Simulation summary

elpasolite-type (NH₄)₂NaAlF₆; r2SCAN; volume: 8.1 A^3/atom [experiment: volume 8.07 Å³/atom (295 K, diffraction)]
FeV(P₂O₇)₂ (space group P1); r2SCAN+U; volume: 12.8 A^3/atom
Mg7SiN6 (space group Ibam); r2SCAN; volume: 11.3 A^3/atom
Na3Sr3GaP4 (space group P63mc); r2SCAN+rVV10; volume: 25.2 A^3/atom [experiment: volume 25.49 Å³/atom (diffraction)]
Mg₃MoN₄ (space group C2/m); r2SCAN; volume: 12.2 A^3/atom
CuSe₂O₅ (space group C2/c); r2SCAN+rVV10; volume: 13.5 A^3/atom [experiment: volume 13.97 Å³/atom (292 K, diffraction)]
Zn3BeSe4 (space group P-43m); r2SCAN; volume: 21.3 A^3/atom
permingeatite (Cu₃SbSe₄); r2SCAN; volume: 22.6 A^3/atom [experiment: volume 22.59 Å³/atom (diffraction)]